HSE06 predicts that AuCaSb in P6₃mc (remark: doubtful: it includes the strain energy of another functional's geometry) has a heat of formation of -0.9 eV atom⁻¹. Experimentally, CaSi2 (C12, R-3m) has a formation enthalpy of -151 kJ/mol (298 K). RPA@r2SCAN gives AlB2-type CaSi2 in P6/mmm a heat of formation of -0.2 eV atom⁻¹. RPA@r2SCAN predicts that B₂S₆SiSr in P1 has a heat of formation of -1.1 eV atom⁻¹. LDA gives As₄MgPb₂Zn in I4̄ a heat of formation of 0.0 eV atom⁻¹. vdW-DF2 gives Sb2STeSe in P2/m a heat of formation of -0.3 eV atom⁻¹. TPSS predicts that Cd5SSeTe3 in Cm (remark: doubtful: it includes the strain energy of another functional's geometry) has a heat of formation of -0.5 eV atom⁻¹. SevenNet-l3i5 (machine-learned potential) gives C₂NZr₃ in I4/mmm a heat of formation of -1.2 eV atom⁻¹. Experiment gives AgTi (P4/nmm) a formation enthalpy of -3.199 kJ/mol (powder, direct synthesis calorimetry). vdW-DF gives γ-CuTi-type AgTi (remark: doubtful: it includes the strain energy of another functional's geometry) a heat of formation of 0.0 eV atom⁻¹. MS-B86bl gives Pd₃PtSi₈ in Pm3̄m a heat of formation of -0.2 eV atom⁻¹. MS1 gives CaSc2O4 in Fd-3m a heat of formation of -3.5 eV atom⁻¹. optB88-vdW gives AuNi₇ in Fm3̄m a heat of formation of 0.1 eV atom⁻¹. r2SCAN+SOC predicts that Nb2Au3 in Immm has a heat of formation of -0.2 eV atom⁻¹. MACE-MPA-0 (machine-learned potential) predicts that LaAuSn in P63/mmc has a heat of formation of -0.8 eV atom⁻¹. GGA-PBEsol gives CIn₂O in I4̄2d a heat of formation of -0.2 eV atom⁻¹. SG4 gives Al₄AsBa₂Si₃ in P4̄m2 a heat of formation of -0.4 eV atom⁻¹. LDA gives Al₄BrI₃O₄ in Cm (remark: doubtful: it includes the strain energy of another functional's geometry) a heat of formation of -2.2 eV atom⁻¹. MACE-MPA-0 (machine-learned potential) predicts that La₄O₄Pb₃Sn in I4mm has a heat of formation of -2.2 eV atom⁻¹. revTPSS gives RbTeTl in R3m (remark: doubtful: it includes the strain energy of another functional's geometry) a heat of formation of -0.6 eV atom⁻¹. GGA-PBEsol gives Na₂PtSe₂ in Cmc2₁ a heat of formation of -0.8 eV atom⁻¹. r²SCAN predicts that AsHf₂ in I4/mmm has a heat of formation of -0.6 eV atom⁻¹. AM05 gives ScHgGaAl in Pmmm a heat of formation of -0.4 eV atom⁻¹. r2SCAN+D3(BJ)-ATM+SOC gives Ag3Zn2Al in Cmmm a heat of formation of 0.0 eV atom⁻¹. GGA-PBEsol predicts that N₄NbW₂Zr in Pmm2 has a heat of formation of -0.9 eV atom⁻¹. MACE-MPA-0+D3(BJ) (machine-learned potential) predicts that CdO₂S₂Zn₃ in C2 has a heat of formation of -1.1 eV atom⁻¹. GGA-PBEsol predicts that Si₆Ta₂Ti in C222 has a heat of formation of -0.6 eV atom⁻¹. GGA-PBEsol predicts that Ni2Fe3 in Immm has a heat of formation of 0.0 eV atom⁻¹. r²SCAN gives In₆Sc₄TiZr in I4/mmm a heat of formation of -0.5 eV atom⁻¹. MACE-MPA-0 (machine-learned potential) gives CuAuSn in I4/mmm a heat of formation of -0.1 eV atom⁻¹. RPA@PBEsol predicts that GeNi₂Pd₂Si in P4mm (remark: doubtful: it includes the strain energy of another functional's geometry) has a heat of formation of -0.5 eV atom⁻¹. PET-OMat-S (machine-learned potential) predicts that Hg₄SSe₂Te in Pm has a heat of formation of -0.2 eV atom⁻¹. r²SCAN predicts that AuPdSn₄ in P4/mmm has a heat of formation of -0.2 eV atom⁻¹. RPA@r2SCAN predicts that MgN₂Ta in I4₁/amd has a heat of formation of -1.2 eV atom⁻¹.